DFT results

alpha-Li2IrO3 [C2/m, monoclinic] by PBE0 -> a 5.177 Å, cell length b 8.805 Å, unit-cell parameter c 5.113 Å, lattice parameter β 110.24 degrees; vs expt.: a = 5.17, b = 8.937, c = 5.123 Å (powder XRD, on the paper's own axes)
MoSi2-type Hf2Cu by DFT-HSE06 -> a 3.175 Å, unit-cell parameter c 11.306 Å; vs expt.: a = 3.17, c = 11.133 Å (X-ray powder diffraction)